First-principles data

LDA gives rhombohedral B₂NP in #160 an average volume per atom of 8.5 Å³/atom. rev-vdW-DF2 gives HfTiGe2 in Amm2 an average volume per atom of 17.7 Å³/atom. r²SCAN gives trigonal H₂CaCdO₂Cl₂ in #156 (1 + 1 superlattice) an average volume per atom of 15.5 Å³/atom. EAM (force field) gives tetragonal AgPb in #129 (2 + 2 superlattice) an average volume per atom of 23.6 Å³/atom. RPBE gives L12 NbCo3 in Pm-3m an average volume per atom of 12.3 Å³/atom. GGA-PBE predicts that α-tungsten disilicide has an average volume per atom of 13.7 Å³/atom. In experiments on WSi2 (I4/mmm), the volume is 13.48 Å³/atom (diffraction). PET-MAD-S 1.6+D3(BJ) (machine-learned potential) predicts that trigonal ordered Cd₀.₂₅Hg₀.₂₅Zn₀.₅S in #156 (2 + 2 superlattice) has an average volume per atom of 22.2 Å³/atom. GGA-PBE gives hexagonal LiMg in #187 (1 + 1 superlattice) an average volume per atom of 21.2 Å³/atom. GGA-PBEsol gives MnFePtNi in R3m (remark: not the ground state) an average volume per atom of 12.7 Å³/atom. SevenNet-l3i5 (machine-learned potential) gives triclinic LaScTaNbO₈ in #1 (2 + 2 superlattice) an average volume per atom of 12.8 Å³/atom. LDA gives tetragonal ordered HfCo₂Si₀.₅Ge₀.₅ in #123 (1 + 1 superlattice) an average volume per atom of 12.6 Å³/atom. revPBE gives PbFCl-type BaFBr an average volume per atom of 27.7 Å³/atom. Measurements on it find a volume of 25.20 Å³/atom (diffraction). r²SCAN gives monoclinic ordered Mg₀.₅Cd₀.₂₅Zn₀.₂₅Se₀.₅S₀.₅ in #8 (4 + 4 superlattice) an average volume per atom of 19.4 Å³/atom. GGA-PBEsol gives CeCuSn in P63/mmc an average volume per atom of 22.3 Å³/atom. Experiment gives it a volume of 23.84 Å³/atom (diffraction). r²SCAN predicts that orthorhombic ordered In₀.₂₅Al₀.₇₅As in #38 has an average volume per atom of 24.2 Å³/atom. GGA-PBE gives cubic Nb₆IrAu in #200 (1 + 1 superlattice) an average volume per atom of 17.6 Å³/atom. SevenNet-0 (machine-learned potential) gives tetragonal BaSrNbTiO₆ in #99 (1 + 1 superlattice) an average volume per atom of 13.4 Å³/atom. GGA-PBE predicts that trigonal ordered HgTe₀.₅Se₀.₅ in #156 (3 + 3 superlattice) has an average volume per atom of 33.8 Å³/atom. r²SCAN predicts that monoclinic TaTiNb₂Re₄ in #10 (1 + 1 superlattice) has an average volume per atom of 15.9 Å³/atom. GGA-PBEsol predicts that tetragonal ordered Sn₀.₅Ge₀.₅Se₀.₂₅S₀.₂₅Te₀.₅ in #99 (2 + 2 superlattice) has an average volume per atom of 26.4 Å³/atom. PET-OMAD-S (machine-learned potential) predicts that chalcopyrite copper gallium diselenide has an average volume per atom of 21.5 Å³/atom. In the lab, it shows a volume of 21.76 Å³/atom (293 K, diffraction). EAM (force field) predicts that NiCu in P-3m1 has an average volume per atom of 11.5 Å³/atom. PET-OMat-S (machine-learned potential) predicts that rhombohedral SnCdSe₂ in #166 has an average volume per atom of 25.9 Å³/atom. SevenNet-l3i5 (machine-learned potential) gives rhombohedral ordered In₀.₂₅Ga₀.₂₅Al₀.₅P in #160 (1 + 1 superlattice) an average volume per atom of 22.1 Å³/atom. PET-MAD-S 1.6 (machine-learned potential) gives ZrTiTa2Si3Ge in Pm (1 + 1 superlattice) an average volume per atom of 16.5 Å³/atom. PET-OMat-S (machine-learned potential) gives orthorhombic ordered AlP₀.₇₅As₀.₂₅ in #38 an average volume per atom of 21.5 Å³/atom. GGA-PBEsol predicts that rhombohedral ordered LiTa₀.₅Nb₀.₅O₃ in #146 (2 + 2 superlattice) has an average volume per atom of 10.5 Å³/atom. GFN1-xTB (tight binding) gives wurtzite aluminum arsenide in #186 an average volume per atom of 21.7 Å³/atom. Measurements on AlAs (F-43m) find a volume of 22.67 Å³/atom (diffraction). SevenNet-l3i5 (machine-learned potential) gives monoclinic Na₆ZnAlSn in #12 (2 + 2 superlattice) an average volume per atom of 28.4 Å³/atom. PET-OMat-S (machine-learned potential) predicts that orthorhombic Co₂NiPtSi₄ in #25 (1 + 1 superlattice) has an average volume per atom of 12.3 Å³/atom. r2SCAN+D3(BJ) gives SiGeS4 in Pccm (1 + 1 superlattice) an average volume per atom of 25.1 Å³/atom. PET-MAD-S 1.6 (machine-learned potential) predicts that In2GaAlAs2P2 in Pm (2 + 2 superlattice) has an average volume per atom of 24.2 Å³/atom.